Simulation summary

Ba2ZrSnO6 in P4/mmm was studied in MACE-MPA-0 (machine-learned potential), where its Voigt–Reuss–Hill shear modulus equals 82.25 GPa, its E_VRH equals 206.5 GPa, its single-crystal elastic constant C11 equals 259.4 GPa, its single-crystal elastic constant C12 equals 78.09 GPa, its single-crystal elastic constant C13 equals 80.83 GPa and its single-crystal elastic constant C33 equals 267.4 GPa.
BaNi2Si in No. 166 was studied in MACE-MPA-0 (machine-learned potential), where its Voigt–Reuss–Hill shear modulus equals 29.63 GPa, its E_VRH equals 77.91 GPa, its single-crystal elastic constant C11 equals 154.5 GPa, its single-crystal elastic constant C12 equals 61.73 GPa, its single-crystal elastic constant C13 equals 23.70 GPa and its single-crystal elastic constant C33 equals 118.6 GPa.
Within MACE-MPA-0 (machine-learned potential), AgGaZn5 in P4/mmm is found to have a Voigt–Reuss–Hill shear modulus of 15.30 GPa, an E_VRH of 42.26 GPa, a single-crystal elastic constant C11 of 72.55 GPa, a single-crystal elastic constant C12 of 49.88 GPa, a single-crystal elastic constant C13 of 50.54 GPa and a single-crystal elastic constant C33 of 87.48 GPa.
Within rev-vdW-DF2, LiScAgAl in No. 216 is found to have a Voigt–Reuss–Hill shear modulus of 46.30 GPa, an E_VRH of 115.3 GPa, a single-crystal elastic constant C11 of 106.2 GPa, a single-crystal elastic constant C12 of 60.02 GPa, a single-crystal elastic constant C44 of 73.52 GPa and a Poisson's ratio from the Hill-averaged bulk and shear moduli of 0.245.
Within PET-OMAD-S (machine-learned potential), BaMgSi in No. 62 is found to have a Voigt–Reuss–Hill shear modulus of 23.87 GPa, an E_VRH of 58.58 GPa, a Poisson's ratio from the Hill-averaged bulk and shear moduli of 0.227, a polycrystalline longitudinal sound velocity of 4.148 km/s, a polycrystalline shear wave velocity of 2.465 km/s and a Debye temperature ΘD from the average sound velocity of 271.8 K.
Within GFN1-xTB (tight binding), ZrWSSe3 in P3m1 (remark: doubtful: it relaxed to a cell whose proportions differ from the given one's by over 8%) is found to have a Voigt–Reuss–Hill shear modulus of 21.37 GPa, an E_VRH of 56.48 GPa, a single-crystal elastic constant C11 of 133.6 GPa, a single-crystal elastic constant C12 of 47.01 GPa and a single-crystal elastic constant C13 of 16.51 GPa.
Within PET-OMat-S (machine-learned potential), LaInS3 in No. 62 is found to have a Voigt–Reuss–Hill shear modulus of 22.90 GPa, an E_VRH of 61.15 GPa, a highest Γ-point phonon frequency of the simulation cell of 304.3 cm⁻¹, a Poisson's ratio from the Hill-averaged bulk and shear moduli of 0.335, a polycrystalline longitudinal sound velocity of 4.362 km/s and a polycrystalline shear wave velocity of 2.171 km/s.
Within GFN1-xTB (tight binding), BAl3P3As in No. 156 is found to have a Voigt–Reuss–Hill shear modulus of 35.32 GPa, an E_VRH of 93.00 GPa, a single-crystal elastic constant C11 of 130.0 GPa, a single-crystal elastic constant C12 of 68.29 GPa, a single-crystal elastic constant C13 of 45.69 GPa and a single-crystal elastic constant C33 of 182.8 GPa.
Within MACE-MPA-0 (machine-learned potential), Hg4ZnSSe4 in No. 160 is found to have a Voigt–Reuss–Hill shear modulus of 14.07 GPa, an E_VRH of 38.11 GPa, a single-crystal elastic constant C11 of 65.06 GPa, a single-crystal elastic constant C12 of 32.07 GPa, a single-crystal elastic constant C13 of 29.20 GPa and a single-crystal elastic constant C33 of 81.21 GPa.
Within PET-OMat-S (machine-learned potential), MgSbS2Br in No. 12 is found to have a Voigt–Reuss–Hill shear modulus of 20.39 GPa, an E_VRH of 49.43 GPa, a Poisson's ratio from the Hill-averaged bulk and shear moduli of 0.212, a polycrystalline longitudinal sound velocity of 3.749 km/s, a polycrystalline shear wave velocity of 2.265 km/s and a Debye temperature ΘD from the average sound velocity of 257.6 K.
Within PET-MAD-S 1.6 (machine-learned potential), BaGa3Si in I4mm is found to have a Voigt–Reuss–Hill shear modulus of 26.92 GPa, an E_VRH of 68.99 GPa, a single-crystal elastic constant C11 of 71.19 GPa, a single-crystal elastic constant C12 of 52.67 GPa, a single-crystal elastic constant C13 of 33.70 GPa and a single-crystal elastic constant C33 of 90.86 GPa.
Within PET-OMat-S+D3(BJ) (machine-learned potential), In4BiSb3S4 in No. 1 is found to have a Voigt–Reuss–Hill shear modulus of 11.80 GPa, an E_VRH of 29.57 GPa, a highest Γ-point phonon frequency of the simulation cell of 271.6 cm⁻¹, an enthalpy of mixing ΔH_mix from the C2/m end members InSbS and InBiS of -0.088 meV/atom and a Poisson's ratio from the Hill-averaged bulk and shear moduli of 0.253.
Within PBEsol, frankdicksonite (barium fluoride) (started as fluorite) is found to have a Voigt–Reuss–Hill shear modulus of 25.92 GPa, an E_VRH of 68.32 GPa, a single-crystal elastic constant C11 of 96.65 GPa, a single-crystal elastic constant C12 of 45.52 GPa and a single-crystal elastic constant C44 of 26.16 GPa. Experimentally, it has a shear modulus of 25.2 GPa, a Young's modulus of 65.6 GPa (295 K, Hill average of single-crystal elastic constants), a C11 of 90.7 GPa (frankdicksonite, single crystal, 298 K), a C12 of 40 GPa and a C44 of 25.68 GPa (single crystal, 298 K).
BaHgPH in P4/nmm was studied in PBEsol, where its Voigt–Reuss–Hill shear modulus equals 18.96 GPa, its E_VRH equals 49.56 GPa, its single-crystal elastic constant C11 equals 97.16 GPa, its single-crystal elastic constant C12 equals 29.94 GPa, its single-crystal elastic constant C13 equals 33.85 GPa and its single-crystal elastic constant C33 equals 38.70 GPa.
ScAl4As5 in No. 82 was studied in MACE-MPA-0 (machine-learned potential), where its Voigt–Reuss–Hill shear modulus equals 20.42 GPa, its E_VRH equals 55.92 GPa, its single-crystal elastic constant C11 equals 92.77 GPa, its single-crystal elastic constant C12 equals 57.00 GPa, its single-crystal elastic constant C13 equals 62.85 GPa and its single-crystal elastic constant C33 equals 90.27 GPa.
CdZn3SeTe3 in No. 38 was studied in PET-OMat-S+D3(BJ) (machine-learned potential), where its Voigt–Reuss–Hill shear modulus equals 18.57 GPa, its E_VRH equals 49.43 GPa, its Poisson's ratio from the Hill-averaged bulk and shear moduli equals 0.331, its polycrystalline longitudinal sound velocity equals 3.607 km/s, its polycrystalline shear wave velocity equals 1.813 km/s and its Debye temperature ΘD from the average sound velocity equals 198.6 K.